revM06 run on rock-salt stannous selenide (space group Fm-3m), biaxially strained by +0.75% in the (111) plane finished: volume = 27.5 Å³/atom; vs experiment: unstrained SnSe (Fm-3m): volume = 27.27 Å³/atom (diffraction)
MGGAC run on rhombohedral Co2 O6 Sc1 Ta1 (space group R3) finished: largest spin moment on one atom = 2.514 μB
HSE run on Pb2BiInS5 (space group Cmc21) finished: calculated smallest direct gap = 2.349 eV
GGA-PBEsol run on cubic Sr1 Zn5 (space group F-43m) finished: volume = 18.2 Å³/atom; vs experiment: Sr1 Zn5 (Pnma): volume = 19.59 Å³/atom (diffraction)
BLYP run on orthorhombic Ba2 S5 Sc2 (space group Ima2) finished: hole mass (harmonic mean over directions) = 0.497 m_e
HSE run on orthorhombic ordered Ta0.5Nb0.5As (space group Imm2) finished: calculated band gap = 0.00 eV
r²SCAN run on Pb2VO4 (space group I4/mmm) finished: net magnetic moment = 0.14 μB/atom
rVV10 run on orthorhombic Mo2 Nb1 S8 Sn1 (space group Amm2), uniaxial [001] strain of -2.4% finished: volume = 20.2 Å³/atom
GGA-PBEsol run on rhombohedral ordered LuTe0.5S0.5 (space group R-3m) finished: bulk modulus = 87 GPa
r²SCAN-L run on hexagonal C1 Hf1 Nb1 S1 (space group P-6m2) finished: density of states within about 0.4 eV of the Fermi level = 0.345 states/eV per atom
SG4 run on rhombohedral B1 Y3 (space group R-3m) finished: formation energy = 0.11 eV/atom
GGA-PBEsol run on NiAsO2 (space group P1), no spin finished: density of states within about 0.4 eV of the Fermi level = 0.473 states/eV per atom, energy relative to the ferromagnetic start = 7.68 meV per Ni atom
r²SCAN run on cubic Laves phase NbCo2, uniaxial [001] strain of -1.5% finished: energy relative to the unstrained cell = 2.623 meV/atom, uniaxial stress, positive in tension = -4.372 GPa
r²SCAN run on monoclinic Co2 Hf3 Ta2 (space group C2/m), under 4 GPa finished: longest distance from Hf to its first shell of neighbours = 3.280 Å, change in volume = -2.362 %
PET-MAD-S 1.6 (machine-learned potential) run on monoclinic C3 Nb1 Ti2 W1 (space group Cm), biaxially strained by +2.4% in the (001) plane finished: energy relative to the unstrained cell = 17.11 meV/atom, mean in-plane stress, positive in tension = 9.545 GPa
r²SCAN run on orthorhombic Cs2 Pb1 Te2 (space group Ibam), biaxially strained by -1.2% in the (001) plane (remark: doubtful) finished: mean electron effective mass = 1.30 m_e
PBEsol+D3(BJ) run on trigonal Hg4 Mg1 S8 Zn3 (space group P3m1) (remark: doubtful: it includes the strain energy of another functional's geometry) finished: formation energy = -0.71 eV/atom
HSE run on MgBeHg4S6 (space group Cm) finished: mean electron effective mass = 0.17 m_e
WC run on rhombohedral Ba2 La1 O6 Ru1 (space group R-3), uniaxial [1-100] strain of +1.6% finished: net magnetic moment = 0.30 μB/atom
mBEEF run on trigonal Pt2 Se5 Te3 V2 (space group P3m1), ↑↓↑↓ spin stacking of (0001) planes finished: density of states within about 0.4 eV of the Fermi level = 0.510 states/eV per atom, largest spin moment on one atom = 1.959 μB
r²SCAN run on trigonal Co2 Ir1 Ti3 (space group P-3m1), +3% axial strain along [1-100] at fixed cross-section finished: net magnetic moment = 0.44 μB/atom
WC run on tetragonal Ge1 Hf1 Os4 Zn2 (space group P4/mmm) finished: density of states within about 0.2 eV of the Fermi level = 0.823 states/eV per atom
MS2 run on monoclinic C2H6Cd (space group P21/c) finished: calculated band gap = 3.73 eV
r²SCAN run on V3PdCu (space group I4mm) finished: lattice constant a = 3.022 Å, lattice constant c = 14.48 Å, density = 8.107 g/cm³, mean distance to the nearest neighbour = 2.566 Å, shortest distance from V to its first shell of neighbours = 2.542 Å, longest distance from V to its first shell of neighbours = 3.029 Å
GGA-PBEsol run on copper(II) aluminate spinel, uniaxial [111] strain of +0.5% finished: net magnetic moment = 0.14 μB/atom
HSE run on tetragonal Co3 Fe3 Ni1 (space group I4mm), biaxially strained by -2.4% in the (110) plane finished: calculated band gap = 0.00 eV
HSE run on orthorhombic Bi2 Ge1 S2 Te2 (space group Pmm2), under 0.5 GPa finished: calculated band gap = 0.00 eV
BKS (force field) run on SiO2 (space group Ia-3d), +1.5% biaxial strain in the (111) plane finished: energy relative to the unstrained cell = 3.414 meV/atom, mean in-plane stress, positive in tension = 2.178 GPa
LDA run on Fe2AsI (space group R3m), at 1.5 GPa finished: net magnetic moment = 0.48 μB/atom
HSE run on monoclinic Co1 Ru1 Si2 Zr2 (space group C2/m) finished: bulk modulus = 196 GPa
r²SCAN run on EuNiGa6 (space group P4/mmm) finished: volume = 17.8 Å³/atom
r²SCAN run on rock-salt ScBi (space group Fm-3m) finished: volume = 27.2 Å³/atom